Simulation summary

Formula  Symmetry  System  experiment  Method  Remark  Result
yttrium chloride  P63/m  under an applied pressure of 2 GPa  YCl3 (C2/m) at ambient pressure: volume = 31.05 Å³/atom (diffraction)  r2SCAN  -  volume 22.8 Å³/atom
cubic SRO  -  under an applied pressure of 5 GPa  SrRuO3 (Pnma) at ambient pressure: ordered moment = 1.4 μB (for Ru, neutron powder diffraction)  HSE06  -  largest spin moment on one atom 1.102 μB
In3As2Sb  Cm  -  -  PET-OMAD-S (machine-learned potential)  without LO-TO splitting  top optical phonon 214 cm-1
NdYLu2O6  R32  -  -  PBEsol  -  energy of formation -3.55 eV/atom
ordered W0.25Mo0.75N  Fmm2  -  -  PET-MAD-S 1.6 (machine-learned potential)  -  volume 10.1 Å³/atom
RuMoN2  R-3m  -  -  r2SCAN  -  lattice constant a 3.183 Å; lattice constant c 13.52 Å; density 9.451 g/cm³; mean distance to the nearest neighbour 2.148 Å; shortest distance from Ru to its first shell of neighbours 2.140 Å; longest distance from Ru to its first shell of neighbours 2.140 Å
MoRu9  P-6m2  biaxially strained by -1% in the (0001) plane  -  PBEsol  -  volume 13.3 Å³/atom
TiZrNTe2  -  two-dimensional structure, ε_biax = +1.5% in plane  -  MACE-MPA-0 (machine-learned potential)  -  energy relative to the unstrained cell 4.299 meV/atom; mean in-plane stress, positive in tension 2.208 N/m
Pd2InGe  Pmn21  -  -  LDA  -  density of states within about 0.2 eV of the Fermi level 0.320 states/eV per atom
In2GaAl3N6  P31m  -  -  PBEsol  -  mean electron mass 0.17 m_e
YIn4N5  I4/m  biaxially strained by -0.75% in the (001) plane  -  r2SCAN  -  strain normal to the (001) plane 0.679 %
In3Sb2As  C222  -  -  PBE  -  computed band gap 0.00 eV
ZrWC2  P4/mmm  constrained to the ZrTaC2 lattice  -  PET-OMat-S (machine-learned potential)  -  elastic constant C44 150.6 GPa; Poisson's ratio (Hill average) 0.230; longitudinal speed of sound in a polycrystal 6.622 km/s; transverse speed of sound in a polycrystal 3.922 km/s; elastic Debye temperature 564.5 K
rock-salt zirconium nitride  Fm-3m  -  C44 = 138 GPa (rock salt), Poisson's ratio = 0.25, Debye temperature = 515 K (B1, calorimetric, computed per mole of metal atoms only, low-temperature specific heat)  LDA  -  elastic constant C44 124.2 GPa; Poisson's ratio (Hill average) 0.257; longitudinal speed of sound in a polycrystal 8.178 km/s; transverse speed of sound in a polycrystal 4.678 km/s; elastic Debye temperature 683.9 K
aluminum arsenate  I-4  biaxially strained by +0.8% in the (001) plane  -  HSE06@PBE  -  computed band gap 6.36 eV
BaTiO3  Amm2  -  -  rigid-ion Morse (force field)  -  energy relative to the R3m structure 0.00 meV/atom
ordered Sn0.5Ge0.5O2  Cmmm  +1% uniaxial deformation along [001]  -  PBE  -  longest distance from Sn to its first shell of neighbours 2.101 Å; mean transverse strain -0.354 %
FeB-type MnB  Pnma  at 1.5 GPa  MnB (Pnma) at ambient pressure: volume = 8.59 Å³/atom (300 K, diffraction)  PBEsol  -  volume 8.0 Å³/atom
germanium nitride  I-43d  +1.2% uniaxial deformation along [110]  -  PBEsol  -  energy relative to the unstrained cell 1.338 meV/atom; uniaxial stress, positive in tension 3.247 GPa
ordered In0.5Ga0.5O  P4mm  -  -  LDA  doubtful: it includes the strain energy of another functional's geometry  energy of formation -1.27 eV/atom
zinc-blende ZnS  F-43m  -  shear modulus = 31.5 GPa (295 K, Voigt-Reuss-Hill average of measured elastic constants), Young's modulus = 75 GPa (zincblende), C11 = 101.1 GPa (cubic), C12 = 65.3 GPa (single crystal, 300 K), C44 = 46 GPa (cubic)  PBEsol+U  -  shear modulus (Hill average) 36.73 GPa; Young's modulus (Hill average) 95.48 GPa; elastic constant C11 109.4 GPa; elastic constant C12 64.47 GPa; elastic constant C44 51.07 GPa
ZrTiSi4  F222  +2.25% shear strain between [010] and [100]  -  vdW-DF2  -  density of states within about 0.2 eV of the Fermi level 0.396 states/eV per atom; energy relative to the unstrained cell 1.993 meV/atom; shear stress 1.702 GPa
ordered Zr0.25Ti0.75O2  Cmmm  -  -  PBE0  -  computed smallest direct gap 4.491 eV
Mg4SeTe3  P-4m2  +1.5% biaxial strain in the (100) plane  -  MACE-MPA-0 (machine-learned potential)  -  lowest optical phonon at the zone centre (negative if imaginary) 43.42 cm⁻¹